cubic NO2 (Im-3): calculated and measured properties

### Highest zone-center phonon (calculated without LO-TO splitting)
| source | value | notes |
|---|---|---|
| DFT-LDA | 1843 cm⁻¹ | calculated |
| rev-vdW-DF2 | 1785 cm⁻¹ | calculated |
| PET-OMat-S+D3(BJ) (machine-learned potential) | 1788 cm⁻¹ | calculated |
| HSE06+D3(BJ) | 1867 cm⁻¹ | calculated |
| rVV10 | 1683 cm⁻¹ | calculated |
| r2SCAN+D3(BJ) | 1799 cm⁻¹ | calculated |
| lab | 1724 cm⁻¹ | Raman |

### Volume
| source | value | notes |
|---|---|---|
| r2SCAN+D3(BJ) | 12.24 Å³/atom | calculated |
| r2SCAN+rVV10 | 12.19 Å³/atom | calculated |
| PBEsol+D3(BJ) | 13.42 Å³/atom | calculated |
| SCAN+rVV10 | 11.78 Å³/atom | calculated |
| r2SCAN+D3(BJ)-ATM | 12.75 Å³/atom | calculated |
| r2SCAN+D4 | 12.66 Å³/atom | calculated |
| rev-vdW-DF2 | 12.85 Å³/atom | calculated |
| DFT-LDA | 11.23 Å³/atom | calculated |
| r2SCAN+U+rVV10 | 12.19 Å³/atom | calculated |
| HSE06+D3(BJ) | 13.19 Å³/atom | calculated |
| rVV10 | 12.83 Å³/atom | calculated |
| PET-OMat-S+D3(BJ) (machine-learned potential) | 13.93 Å³/atom | calculated |
| BEEF-vdW | 14.46 Å³/atom | calculated |
| MACE-MPA-0+D3(BJ) (machine-learned potential) | 14.49 Å³/atom | calculated |
| lab | 12.94 Å³/atom | 100 K, diffraction |

### Lattice constant a
| source | value | notes |
|---|---|---|
| r2SCAN+D3(BJ) | 7.609 Å | calculated |
| lab | 7.753 Å | 100 K, diffraction |
| lab | 7.793 Å | single crystal, 140 K, single-crystal neutron diffraction |
| lab | 7.694 Å | single crystal, 20 K, single-crystal neutron diffraction |

### Density
| source | value | notes |
|---|---|---|
| r2SCAN+D3(BJ) | 2.011 g/cm³ | calculated |
| r2SCAN+D4 | 2.01 g/cm³ | calculated |
| r2SCAN+rVV10 | 2.09 g/cm³ | calculated |
| r2SCAN+U+rVV10 | 2.09 g/cm³ | calculated |
| lab | 1.979 g/cm³ | solid, 78 K |